Formula & Symmetry & System & Method & V/N [Å³ per atom] & expt. \\
\hline
CoNiSi$_4$ & P4/mmm, #123 & - & LDA & 12.4 & - \\
MgZnNBr & R3m, #160 & under 1 GPa pressure & RPBE+D3 & 15.4 & - \\
Mn$_2$Co$_3$Au$_3$ & P-4m2, #115 & - & MACE-MPA-0 (machine-learned potential) & 14.5 & - \\
GaS & F-43m, #216 & - & LDA & 23.6 & GaS (P63/mmc): volume = 21.57 Å³/atom (diffraction) \\